Computed values

SOGGA11 gives Co1 Mo1 Ti1 W1 (Imm2, #44) a total magnetic moment per atom of 0.24 Bohr magnetons per atom.
evGW0@PBEsol gives Cu4 La4 O4 S1 Se3 (P4mm, #99) (+0.8% uniaxial strain along [110]) a computed minimum direct energy gap of 2.687 eV.
HSE06 predicts that La2 S9 Sc1 Y3 (P3m1, #156) has a volume per atom of 23.8 A^3/atom.
HSE06 predicts that ordered NaInS1.5Te0.5 (C2, #5) has a computed minimum direct energy gap of 2.753 eV and a directional harmonic mean hole mass ⟨1/m_h*⟩⁻¹ of 0.677 m_0.
PET-MAD-S 1.6 (machine-learned potential) gives Ca1 Ga1 Mg5 Sn1 (C2/c, #15) a volume per atom of 24.3 A^3/atom.
SCAN gives L12 NbCo3 (Pm-3m, #221) (+1.6% uniaxial strain along [001], other dimensions held) a mean density of states in a window of roughly ±0.2 eV centred on E_F of 0.712 states/eV per atom and an average Fermi velocity of 2.976 10⁵ m/s.
In experiments on PbO (Pbcm), a = 5.893, b = 5.49, c = 4.753 Å (diffraction, on the paper's own axes) and the density is 9520 kg/m³ (massicot, β). r2SCAN+rVV10 predicts that β-PbO has a length of lattice vector a of 5.918 Å, a lattice constant b of 5.501 Å, a unit-cell parameter c of 4.721 Å, a mass density of 9.646 g cm⁻³, an average nearest-neighbor distance of 2.234 Å and a minimum first-shell distance around O of 2.234 Å.
HSE06+D3(BJ) predicts that C2H5N7O4 (P21/c, #14) has a frequency of the lowest Γ-point optical mode (negative values denote imaginary frequencies) of 40.40 cm^-1.
SevenNet-l3i5 (machine-learned potential) gives Cu1 Pd2 Zr1 (I4/mmm, #139) (-4.5% biaxial strain in the (110) plane) a volume per atom of 15.6 A^3/atom.
HSE06 gives Ag1 Hf1 Sc1 Se4 (Imma, #74) (remark: doubtful: it includes the strain energy of another functional's geometry) a formation energy from the elements of -1.42 eV/atom.
WC predicts that Al2 Co3 Fe1 (P4/mmm, #123) (-0.5% uniaxial strain along [001]) has a mean density of states in a window of roughly ±0.2 eV centred on E_F of 0.385 states/eV per atom, a largest on-site spin moment of 2.774 Bohr magnetons, a magnetocrystalline anisotropy energy E_MCA (positive favors an easy axis) of 0.029 meV per atom, a uniaxial magnetocrystalline anisotropy constant K_u (positive for easy axis) of 0.405 MJ/m³, an orbital part of the moment on the most strongly magnetic element of 0.065 Bohr magnetons and an elastic strain energy of 0.211 meV per atom.
r2SCAN gives C3 Mo1 Ta1 Ti1 (P3m1, #156) (at 8 GPa) a (V − V_0)/V_0 of -2.417 %.
PBEsol predicts that beta-Sb2O3 (-2.25% uniaxial strain along [001]) has an elastic strain energy of 2.545 meV per atom and a uniaxial stress σ (positive in tension) of -2.083 GPa.
In the lab, CO2 (Pa-3) shows a bulk modulus of 8 GPa (from measured speeds of sound). LDA predicts that CO2 (Pa-3) has a bulk modulus K of 19 GPa.
r2SCAN+rVV10 gives Hf1 S1 Se7 Sn3 (Cm, #8) a formation energy from the elements of -0.72 eV/atom.
r2SCAN0 predicts that Bi2 F8 Fe1 (C2/m, #12) (+1.5% biaxial strain in the (001) plane) has a total magnetic moment per atom of 0.36 Bohr magnetons per atom.